First-principles data

Q: What does PBE+D3 give for GaPd2 (Pnma, orthorhombic)?
A: The average volume per atom is 14.4 Å^3/atom.
In the lab, GaPd2 (Pnma) shows a volume of 14.54 Å³/atom (diffraction).

Q: What does DFT (PBE) give for cubic Laves phase Cu2Mg?
A: The length of lattice vector a is 7.055 Å.
Experimentally, it has a = 7.04 Å (Cu2Mg type (C15)).